First-principles data

When ordered In₀.₅Ga₀.₅S (P6₃mc) is calculated with PBE0@PBE, the computed band gap is 2.5 eV.
In experiments on SnS2 (P63mc), the band gap is 2.22 eV (4-layer polytype, optical absorption). When 4H-SnS₂ is calculated with GW (G₀W₀@PBE), the computed band gap is 1.9 eV.
When unstrained WO3 (P21/c) is measured, the band gap is 2.7 eV (indirect). We ran GW (G₀W₀@PBE) on WO3 (Pm-3m) (-2% biaxial strain in the (001) plane) and found that its computed band gap is 0.9 eV.
When a 2D sheet of SnPtS₂Se₂ (+2% in-plane uniaxial strain perpendicular to the shortest lattice vector) is calculated with PBE0@PBE, the computed band gap is 2.3 eV.
When HfTaC (P3m1) is calculated with GGA-PBEsol, the computed band gap is 0.0 eV.
When Na2MgHg (P63/mmc) is calculated with RPBE, the computed band gap is 0.0 eV.
Measurements on TiO2 (phase not stated) find a band gap of 3.0 eV (298 K). When TiO₂ (P3₁21) is calculated with GGA-PBE, the computed band gap is 3.5 eV.
When Cd₃SeTe₂ (P-3m1) (under 3 GPa pressure) is calculated with WC, the computed band gap is 0.0 eV.
When PbGeSe₂ (P4mm) is calculated with HSEsol, the computed band gap is 0.5 eV.
When Cu₂CdSiO₄ (P-3m1) (at the lattice parameters of Cu₂ZnSiO₄) is calculated with optB88-vdW, the computed band gap is 0.0 eV.
In experiments on Ba2OTe (P4/nmm), the optical gap is 2.93 eV (for light polarised perpendicular to c, at an unstated temperature, by optical absorption, on a thin flake of a single crystal). We ran GW (G₀W₀@PBE) on Ba2OTe (R-3m) and found that its computed band gap is 2.1 eV.
When ordered Sc₀.₂₅Ga₀.₂₅Al₀.₅N (P-42m) is calculated with PW91, the computed band gap is 3.0 eV.
Experiment gives unstrained GaP0.2As0.8 (alloy, F-43m) a band gap of 1.65 eV (300 K, direct, electroreflectance). When Ga5PAs4 (R3m) (+1% biaxial strain in the (0001) plane) is calculated with HSE03, the computed band gap is 1.2 eV.
We ran AM05 on InGaAl2N4 (Cm) and found that its computed band gap is 1.8 eV.
When TaMoN2Br2 (P-6m2) is calculated with PBE+D3(BJ), the computed band gap is 0.0 eV.
In experiments on unstrained PtSi (B31, Pnma), the band gap is 0 eV (a metal, no gap). When orthorhombic PtSi (Pnma) (under uniaxial strain of +2% in the [010] direction) is calculated with revPBE, the computed band gap is 0.0 eV.
We ran DFT-LDA on PtHgIn (P3m1) (-3.6% biaxial strain in the (0001) plane, other dimensions held) and found that its computed band gap is 0.0 eV.
We ran mBJ on grattarolaite (Fe3PO7) (R3m) (-2.4% biaxial strain in the (0001) plane) (remark: not the ground state) and found that its computed band gap is 2.1 eV.
When unstrained Ta2O5 (phase not stated) is measured, the band gap is 4.2 eV (300 K). When Ta₂O₅ (Pmmn) (+1.5% biaxial strain parallel to (100), zero out-of-plane strain) is calculated with GGA-PBE, the computed band gap is 2.4 eV.
When PdCoGe₂ (Pmm2) is calculated with GGA-PBEsol, the computed band gap is 0.0 eV.
We ran DFT-LDA on VPt₃Se₈ (P-3m1) (under uniaxial strain of +2% in the [1-100] direction) and found that its computed band gap is 0.0 eV.
We ran HSE06@PBE on ordered Ga₀.₇₅Al₀.₂₅P₀.₂₅As₀.₇₅ (Amm2) (under uniaxial strain of +0.8% in the [010] direction) and found that its computed band gap is 1.4 eV.
When Sb3As (R-3m) (+1.5% biaxial strain in the (0001) plane) is calculated with HSE06 hybrid DFT, the computed band gap is 0.0 eV.
When a sheet of Sn2ZrPtS4Se4 (+3% uniaxial strain in its plane, at right angles to a shortest lattice vector, other dimensions held) is calculated with GGA-PBEsol, the computed band gap is 0.5 eV.